Calculated properties

La₂OTeS (space group Ima2) / PBEsol / cell volume per atom: 24.6 A^3/atom
FeIr2Rh (space group I-4m2), at 4 GPa / vdW-DF2 / cell volume per atom: 14.7 A^3/atom
BeCdSeTe (space group P3m1) / PET-OMat-S (machine-learned potential) / cell volume per atom: 26.2 A^3/atom
Ta3In (space group P4/mmm), +1.6% uniaxial strain along [001] / PET-OMAD-S (machine-learned potential) / cell volume per atom: 18.5 A^3/atom
lanthanum nickel arsenide LaNi₂As₂ (space group Fmmm) / PET-OMat-S (machine-learned potential) / cell volume per atom: 17.4 A^3/atom
intermetallic Cd₅Cu (space group P4/mmm) / optB88-vdW / cell volume per atom: 20.6 A^3/atom
lead aluminum tantalum oxide Pb₂AlTaO₆ (space group Fm3̄m) / HSE06 / cell volume per atom: 12.0 A^3/atom
NOClF4 (space group I4cm), at 1.5 GPa / HSE06+D3 / cell volume per atom: 13.4 A^3/atom
SnTaNbO6 (space group Cm) / LDA / cell volume per atom: 13.9 A^3/atom
yttrium indium sulfide YInS₃ (space group Cm) / r²SCAN+D3(BJ)-ATM / cell volume per atom: 25.5 A^3/atom
intermetallic MgScIrCu (space group F4̄3m) / LDA / cell volume per atom: 15.0 A^3/atom
cadmium orthogermanate (Cd₂GeO₄) (space group I4̄2m) / MACE-MPA-0 (machine-learned potential) / cell volume per atom: 17.0 A^3/atom [observed: Cd2GeO4 (Pnma): volume 13.54 Å³/atom (diffraction)]